Calculated properties

## Ni₂PdPtSi₂ (P3m1), (11-20) surface, 7.7 Å film
DFT (LDA) results
mean distance to the closest neighbouring atom: 2.316 Å
geometric slab thickness excluding atomic radii: 6.341 Å
shortest interatomic distance: 2.250 Å

## Sc3Al2N5 (Immm), (001) surface, 22.8 Å film
DFT-PBEsol results
VBM depth below vacuum: 3.13 eV

## Cu₃InO₂ (R-3m), (0001) surface, 13.1 Å film
DFT-PBE results
VBM depth below vacuum: 4.34 eV

## TiSi (Cmmm), Nb substituting for Ti, 1 in 16
DFT-PBE results
average DOS within approximately ±0.4 eV of the Fermi level: 0.638 states/eV per atom

## CSi₃ (P3m1)
PBEsol+D3(BJ) results
average DOS within approximately ±0.4 eV of the Fermi level: 0.233 states/eV per atom

## ordered KBr₀.₅I₀.₅ (P4/mmm), Se_Br defect, 1 in 8
DFT-PBE results
unit-cell edge length a: 4.211 Å
unit-cell parameter c: 8.276 Å
mean dopant-site bond length (CN = 8): 3.576 Å
per-atom volume change ΔV/V_0: -0.092 %

## atokite (Pd₃Sn), (111) surface, 11.7 Å film
DFT-PBE results
vacuum work function: 4.69 eV

## GeHfO₈SiSn (I-4m2)
MS2 results
remark: doubtful: it includes the strain energy of another functional's geometry
formation energy: -2.36 eV/atom

## ordered Ge₀.₅Si₀.₅O₂ (C222₁), N_O defect (site 2 of 2), 6.25% N
DFT-PBE results
remark: doubtful
highest spin moment of any atom: 0.560 Bohr magnetons

## wurtzite BN, C_N defect, 1 in 18
DFT-PBE results
unit-cell edge length a: 2.560 Å
unit-cell parameter c: 4.242 Å
mean dopant-site bond length (CN = 4): 1.587 Å
per-atom volume change ΔV/V_0: 0.809 %

## ordered Sc₀.₅Al₀.₅N (P4/mmm), (110) surface, 6.4 Å film
DFT (LDA) results
conduction band minimum below the vacuum level: 2.53 eV

## body-centered cubic Sr, (311) surface, 8.0 Å film
DFT-PBEsol results
average DOS within approximately ±0.2 eV of the Fermi level: 1.489 states/eV per atom

## ClNZr (R-3m), isolated sheet, 2 layers
DFT (LDA) results
cleavage energy E_cl: 0.22 J/m²

## alpha-BMo
DFT-r2SCAN results
average DOS within approximately ±0.4 eV of the Fermi level: 0.339 states/eV per atom

## YScTa2O8 (P1)
MACE-MPA-0 (machine-learned potential) results
bulk modulus K: 118 GPa

## Ga3AlO6 (Cm)
DFT-PBEsol results
unit-cell edge length a: 12.20 Å
lattice parameter b: 3.025 Å
unit-cell parameter c: 5.768 Å
ρ_calc: 5.333 g/cm3
mean distance to the closest neighbouring atom: 1.836 Å
conventional unit-cell parameter β: 103.6 deg

## rock-salt CdS (Fm-3m), (001) surface, 16.2 Å film
SCAN results
remark: doubtful: it includes the strain energy of another functional's geometry
surface formation energy: 0.35 J/m²

## MnNbSi₂ (P2₁), (001) surface, 14.3 Å film
DFT-PBEsol results
total magnetic moment per atom: 0.05 Bohr magnetons per atom

## GaAl6P7 (Cm), neutral P vacancy (site 1 of 7), 42-atom cell, from the pure elements
PET-OMat-S (machine-learned potential) results
formation energy E_f: 3.80 eV

## OsRuB4 (Pmm2)
DFT-PBEsol results
remark: without LO-TO splitting
highest-frequency Γ mode without LO–TO splitting: 846 cm^-1

## SSeW (Pm)
B3LYP results
computed width of the largest electronic gap close to E_F: 1.874 eV
computed energy of the lowest unoccupied state relative to the highest occupied state: 1.874 eV
observed: SSeW (P3m1): optical gap 1.9 eV (film, 1 layer, 0 K, photoluminescence)

## S₆SeSn₂TeV₂ (P3m1)
DFT (LDA) results
average DOS within approximately ±0.4 eV of the Fermi level: 0.476 states/eV per atom
spin polarization near the Fermi level: 63.28 %
highest spin moment of any atom: 1.149 Bohr magnetons

## ordered GaP₀.₄As₀.₆ (Imm2)
DFT-PBEsol results
longitudinal wave velocity of the polycrystalline aggregate: 5.324 km s⁻¹
transverse elastic wave velocity in the polycrystal: 3.106 km s⁻¹
elastic Debye temperature θ_D: 368.4 K

## Fe₂NiPt₃ (P2/m), (001) surface, 19.8 Å film
SevenNet-0 (machine-learned potential) results
surface formation energy: 1.31 J/m²

## orthorhombic NiGe (Pnma), (001) surface, 5.8 Å film
DFT-PBE results
vacuum work function: 4.35 eV

## Ru11Pt (Pmm2)
MACE-MPA-0 (machine-learned potential) results
G_Hill: 199.0 GPa
modulus of elasticity (Hill average): 501.0 GPa
ν_VRH: 0.259

## cubic I₆Rb₂Sn
PET-OMAD-S (machine-learned potential) results
bulk modulus K: 12 GPa

## Nb₄Se₈V (P6₃/mmc), S_Se defect (3-fold site), 1 in 16
DFT-PBEsol results
substitution energy: -0.42 eV

## Cd₂S₂SeZn (Imm2), (100) surface, 6.1 Å film
DFT-HSE06 results
conduction band minimum below the vacuum level: 3.58 eV

## Si₅Sn (P3m1), (11-20) surface, 4.0 Å film, hydrogen-capped
DFT-PBE results
conduction band minimum below the vacuum level: 3.04 eV

## AlSb, V_Sb⁰ defect, 32-atom cell, Sb-rich
PET-OMat-S (machine-learned potential) results
formation energy E_f: 3.33 eV

## Hf₂O₈VW (C222)
DFT-PBEsol results
computed E_gap: 0.00 eV